Computed values

Pm2P3N7 (space group C2/c, no. 15) by r2SCAN shifted to the HSE06 gap → n∞ 2.22, optical dielectric constant 4.91, refractive index n (λ = 589 nm) 2.27, zero-frequency electronic birefringence Δn(0) 0.093, refractive-index anisotropy at 589 nm 0.104, Abbe value 31
Ni2In-type SrF2 by r2SCAN shifted to the HSE06 gap → n∞ 1.53, optical dielectric constant 2.35, refractive index n (λ = 589 nm) 1.54, zero-frequency electronic birefringence Δn(0) 0.031, refractive-index anisotropy at 589 nm 0.032, Abbe value 100 [experimental value: SrF2 (Fm-3m): refractive index 1.413 (single crystal, at 5000 nm), electronic permittivity 2.07 (on a single crystal)]